- Au-Bi compound AuBi₃ (R3̄m): r2SCAN+rVV10 G-modulus 21 GPa, modulus of elasticity 57 GPa
- Mo₂PrSi₂C (P4/mmm): linear response in PBEsol λ 0.63
- Zn5Te4S (P3m1): r2SCAN ion-clamped dielectric constant (r²SCAN) 7.32
- Sc3HgN (Pm-3m): r2SCAN incompressibility 121 GPa
- scandium iridium oxide Sc₆IrO₁₂ (R3̄): HSE06, on the structure from r2SCAN, of the electrons alone, at long wavelengths birefringence Δn 0.061, n 2.288
- TlSeS (C2), (001) face: r2SCAN+rVV10 ionisation energy 4.50 eV
- iron copper germanide Fe₂CuGe₂ (Pmma): r2SCAN calculated VBM–CBM gap 0.00 eV; vs measured: band gap = 0 eV (a metal, no gap)
- ordered Mg₀.₅Hg₀.₅Te (I4̄2d), temperature: 300, mass of: Mg, mass: 200.6: Boltzmann equation in r2SCAN, with Mg's mass set to 200.6 off-diagonal share of the phonon thermal conductivity at room temperature from r2SCAN Boltzmann transport with one atomic species assigned a different mass 7.19 %, relative weight of four-phonon processes in the scattering of heat-conducting phonons at room temperature after changing the mass of one atomic species (r2SCAN Boltzmann transport) 36.9 %, phonon MFP at 50% κ_L accumulation at room temperature from the r2SCAN BTE with the atomic mass of one element modified 41.8 nm, lattice thermal conductivity along the a axis at room temperature from the Boltzmann transport equation in r2SCAN with the atomic mass of one element changed 1.14 W/(m·K), b-axis lattice thermal conductivity at room temperature (BTE, r2SCAN) with the atomic mass of one element changed 1.14 W/(m·K), κ_ph ∥ c (300 K, phonon BTE, DFT-r2SCAN, modified mass for one element) 1.18 W/(m·K)
- ordered In₀.₅Ga₀.₅N (I4̄2d): perturbation theory (r2SCAN) high-frequency dielectric constant ε_∞ used in the AMSET calculation 7.0
- rubidium holmium bromide RbHoBr₄ (C2/c): HSE06 (remark: 4f levels left out) calculated direct band gap 5.34 eV
- aluminum zirconium selenide AlZr₄Se₈ (F4̄3m): Meep, on r2SCAN wire-grid polarisation extinction ratio for 248 nm light 44.7 dB, wire-grid transmission for the passed polarisation at 248 nm 36 %
- Sr₂Ba₂As₂O (I4/mmm): HSE06 calculated direct band gap 1.19 eV
- yttrium carbide Y₃C₅ (P4/mmm), (211) face: r2SCAN WF 2.87 eV
- strontium manganese ruthenium oxide Sr₂MnRuO₆ (I4/m), double counting: fixed, bands: pbesol, kelvin: 300: PBEsol+DMFT at 300 K with a fixed double counting relative change in resistivity for a tenfold reduction in the assumed scattering rate 6 %, DMFT power factor in the paramagnetic state at room temperature 0.9 μW/(cm K²), electronic thermal conductivity κ_e in the paramagnetic state at room temperature from DMFT 1.7 W/(m·K)
- La6ZnSi2 (Ama2), spin-orbit: if heavy: linear response in r2SCAN λ 1.32
- Nb-Cu compound Nb₃Cu (P4/nmm): r2SCAN r2SCAN electron-phonon resistivity at room temperature in the lowest-resistivity direction, including any SOC correction 20.74 μΩ cm
- ordered PbZr₀.₇₅Ti₀.₂₅O₃ (Pm): HSE06 static relative permittivity 64.3; vs measured: PbZr0.75Ti0.25O3 (alloy): static permittivity = 380 (ceramic, doped with 1 mol% Nb2O5)
- Cu₂SiSe₂S (Cmc2₁): HSE06 calculated direct band gap 2.20 eV, calculated density 4.81 g/cm³, energy relative to competing phases 22 meV atom⁻¹
- LaBi2O4I (P4/mmm): HSE06 formation energy from the elements -1.90 eV per atom
- Mn-Pd-Cu compound MnPd₂Cu₅ (Pbam): OFR2 formation energy from the elements -0.12 eV per atom
- lanthanum cadmium germanide La₂CdGe₃ (Pnma): PBEsol G-modulus 40 GPa, modulus of elasticity 101 GPa
- La-Cu-In compound La₂Cu₂In (P4/mbm): r2SCAN net magnetization 0.00 μ_B/atom
- silicon(II) sulfide (Cmc2₁): rev-vdW-DF2 net magnetization 0.00 μ_B/atom
- Ta₂SrSb₂O₉ (I4/mmm): HSE06 atomic volume 12.9 Å^3/atom
- PaSc3Ru3 (R-3): r2SCAN atomic volume 18.1 Å^3/atom
- Ti3C2Sb (P63/mmc): r2SCAN width of the photon-energy interval showing hyperbolic behaviour 0.00 eV, chroma 10, L* 72, a* value 10, yellowness (b*) 1, minimum plasma energy over polarizations 2.76 eV
- Ta2Au (Fmmm): r2SCAN incompressibility 206 GPa
- Hf-Co-In compound Hf₃Co₂In₃ (P6̄2m): r2SCAN calculated density 11.16 g/cm³, energy relative to competing phases 10 meV atom⁻¹, cohesive energy (E_coh) 4.81 eV per atom, density of states at the Fermi level 0.47 per eV per atom
- indium selenide In₅Se₈ (F4̄3m): r2SCAN+rVV10 second-largest principal plasma energy ħω_p as a fraction of the largest 1, solar absorptance of a flat surface 76 %, luminous transmittance in daylight (10 nm film) 73 %, plasmonic figure of merit −ε′/ε″ at 633 nm 0.00, reflectance at 633 nm 22 %, polarization contrast in reflectance at 633 nm 0 points
- Sc-Zr compound ScZr₇ (P6̄m2), spin-orbit: if heavy: anisotropic Eliashberg theory in r2SCAN anisotropic Migdal–Eliashberg critical temperature T_c (r²SCAN, SOC-corrected where applicable) 0.2 K
- Ti6ON5 (C2/m): r2SCAN+DMFT at 600 K with no U on the anions DMFT optical spectral weight below 0.5 eV relative to band theory 93 %, T_vis of a 10 nm film from DMFT 55.1 %, solar absorptance α_s of the smooth metallic surface (DMFT) 27 %, DMFT absorption coefficient at 633 nm 67.6 per μm, DMFT reflectance at 633 nm 77 %, paramagnetic gap from the DMFT optics calculation 0.0 eV
- Ga₂Te₂Se (Cc), temperature: 600, bands: hse06, carriers: electrons, doping: 19: derived from AMSET without the carriers' screening of phonons (r2SCAN's bands fitted to HSE06's, with spin-orbit coupling), and from the phonons' Boltzmann equation (r2SCAN+rVV10) n-type zT_max at 600 K with κ_lat extrapolated from 300 K 0.471